DFT results

NaSeO4 (P-1)
functional: r2SCAN
volume: 14.1 Å³/atom

BaYMn4P4 (P4/mmm)
functional: r2SCAN
remark: doubtful
volume: 16.7 Å³/atom

Lu5Ru4In (P4/mmm)
functional: r2SCAN-L
volume: 19.9 Å³/atom

CdSnN2 (I-42d)
functional: MACE-MPA-0 (machine-learned potential)
volume: 16.0 Å³/atom

MgGeN2 (R-3m), +1% axial strain in the [1-100] direction
functional: r2SCAN+D3(BJ)
volume: 9.4 Å³/atom

MnCoC2 (Pm)
functional: MS-B86bl
volume: 8.3 Å³/atom

SnSe (I4/m)
functional: HSE06
volume: 34.6 Å³/atom
lab value: SnSe (Fm-3m): volume 27.27 Å³/atom (diffraction)

Li3GaN2 (Ia-3), -3% biaxial strain in the (110) plane
functional: PBEsol
volume: 8.7 Å³/atom
lab value: unstrained Li3GaN2 (Ia-3): volume 9.20 Å³/atom (diffraction)

Ga7AlTe2Se6 (P3m1), at 6 GPa
functional: PET-MAD-S 1.6+D3(BJ) (machine-learned potential)
volume: 22.7 Å³/atom

Sr2ZnO3 (P-3m1)
functional: HSE06
volume: 14.4 Å³/atom

WSe2 (P-6m2), at 2 GPa
functional: GFN1-xTB (tight binding)
volume: 19.9 Å³/atom
lab value: WSe2 (P63/mmc) at ambient pressure: volume 20.26 Å³/atom (diffraction)

MnFe4Pt3 (Pmm2)
functional: PBEsol
remark: not the ground state; doubtful
volume: 12.8 Å³/atom

BeP2 (P21/c), at 2.5 GPa
functional: SevenNet-l3i5+D3(BJ) (machine-learned potential)
volume: 15.2 Å³/atom

spinel Mg2GeO4
functional: MACE-MPA-0+D3(BJ) (machine-learned potential)
volume: 10.3 Å³/atom
lab value: volume 10.01 Å³/atom (diffraction)

Ca2V2N3 (C2/m)
functional: PBEsol
volume: 13.0 Å³/atom

Cr2CdC (R3m)
functional: MACE-MPA-0 (machine-learned potential)
volume: 12.6 Å³/atom